First-principles data

MACE-MPA-0 (machine-learned potential) run on IrAsO4 (C2/c, No. 15) (remark: without LO-TO splitting) finished: top optical phonon = 689 cm-1
rSCAN run on Al3SbO7 (R3m, No. 160) finished: hole mass (harmonic mean over directions) = 2.469 m_e
r2SCAN+rVV10 run on InZnI3 (C2/m, No. 12) finished: energy of formation = -0.82 eV/atom
DFT (PBEsol) run on MnNi6Hg (P-6m2, No. 187), on the lattice of MnNi6Zn finished: density of states within about 0.2 eV of the Fermi level = 1.133 states/eV per atom, spin polarisation near the Fermi level = -34.15 %, largest spin moment on one atom = 3.087 μB
MACE-MPA-0 (machine-learned potential) run on RuPtAl (Cmcm, No. 63) finished: lowest optical phonon at the zone centre (negative if imaginary) = 54.27 cm⁻¹
AM05 run on MgHg2Zn3Te6 (Pmm2, No. 25), at 2 GPa finished: computed smallest direct gap = 0.612 eV
PBEsol+SOC run on CsNaMg2P2 (P4mm, No. 99) finished: computed smallest direct gap = 1.141 eV
MACE-MPA-0+D3(BJ) (machine-learned potential) run on C6Al2Cl10N2S4 (P-1, No. 2), at 1.5 GPa (remark: doubtful: it relaxed to a cell whose proportions differ from the given one's by over 8%) finished: volume = 20.4 Å³/atom; vs measured: C6Al2Cl10N2S4 (P-1) at ambient pressure: volume = 22.63 Å³/atom (293 K, diffraction)
DFT (PBEsol) run on Ag2CuAu9 (C2/m, No. 12) finished: energy of formation = -0.03 eV/atom
mBJ run on Rb2MoOCl5 (I4mm, No. 107), +2% biaxial strain in the (110) plane finished: largest spin moment on one atom = 0.942 μB
DFT (PBEsol) run on InAl4BAs6 (P3m1, No. 156) (remark: without LO-TO splitting) finished: top optical phonon = 623 cm-1
DFT (PBEsol) run on Y4AuCd (P4/mmm, No. 123) finished: bulk modulus = 56 GPa
hybrid DFT (HSE06) run on NaTbO2 (C2/m, No. 12), P2/m order with 50% unlike pairs finished: computed band gap = 4.53 eV
DFT (r2SCAN) run on Ba5Hf4Te13 (I4/mmm, No. 139) finished: computed band gap = 0.00 eV
DFT-LDA run on gamma-glycine (C2H5NO2), at 1 GPa finished: computed band gap = 5.03 eV; vs measured: C2H5NO2 (P31) at ambient pressure: optical gap = 4.86 eV (UV-vis transmission)
optB88-vdW run on Mo4Ru6CoNi (Cm, No. 8), +1.5% uniaxial strain along [001] finished: computed band gap = 0.00 eV
PBEsol0 run on Pb4SSeTe2 (Imma, No. 74), +4.5% shear strain between [010] and [001] finished: computed smallest direct gap = 1.250 eV
DFT (r2SCAN) run on Ti2CoAl5 (P4/mmm, No. 123), at 3 GPa (remark: doubtful) finished: volume = 14.4 Å³/atom
PET-OMat-S (machine-learned potential) run on In2PAs (P-3m1, No. 164) finished: elastic constant C44 = 6.80 GPa, Poisson's ratio (Hill average) = 0.406, longitudinal speed of sound in a polycrystal = 3.577 km/s, transverse speed of sound in a polycrystal = 1.423 km/s, elastic Debye temperature = 169.1 K
PET-OMat-S (machine-learned potential) run on YbScRh2Te2 (P-4m2, No. 115) finished: shear modulus (Hill average) = 51.69 GPa, Young's modulus (Hill average) = 133.4 GPa, elastic constant C11 = 176.3 GPa, elastic constant C12 = 67.19 GPa, elastic constant C13 = 74.71 GPa, elastic constant C33 = 168.4 GPa
hybrid DFT (HSE06) run on CrTeBr (C2/m, No. 12) finished: computed band gap = 0.90 eV
DFT (PBEsol) run on Ba2SiSe2S2 (P2_1/m, No. 11) finished: volume = 27.4 Å³/atom
PET-OMat-S (machine-learned potential) run on L10 NiFe (P4/mmm), +1.12% shear strain between [100] and [001] finished: energy relative to the unstrained cell = 0.535 meV/atom, shear stress = 1.363 GPa
mTASK run on Bi2SSe2 (C2/m, No. 12), at 0.5 GPa finished: mean electron mass = 0.32 m_e
DFT (r2SCAN) run on LaY3Ge2Mo2O16 (C2, No. 5), -1.5% biaxial strain in the (010) plane (remark: doubtful) finished: mean electron mass = 2.23 m_e
HSE06+D3 run on C3H4I2O2 (P21/c), at 1.5 GPa finished: lattice constant a = 12.51 Å, lattice constant b = 6.345 Å, lattice constant c = 8.418 Å, density = 3.312 g/cm³, mean distance to the nearest neighbour = 1.289 Å, shortest distance from I to its first shell of neighbours = 2.123 Å
DFT (PBEsol) run on Ti2PtAl3 (Cmmm, No. 65) finished: energy of formation = -0.67 eV/atom
mBEEF run on Mg3Y3AgCuZn (P-6, No. 174) (remark: doubtful: it includes the strain energy of another functional's geometry) finished: energy of formation = -0.33 eV/atom
DFT (r2SCAN) run on Ti6AuIn (Pm-3), at 1.5 GPa finished: volume = 16.9 Å³/atom
PET-OMat-S (machine-learned potential) run on Pt4Ni3PdAu4In4 (I4mm) finished: volume = 16.4 Å³/atom
DFT (r2SCAN) run on RbK4CuBi2 (R-3m, No. 166) finished: volume = 38.3 Å³/atom
DFT-LDA run on BaPbCoGe2 (I4mm, No. 107) finished: density of states within about 0.2 eV of the Fermi level = 0.518 states/eV per atom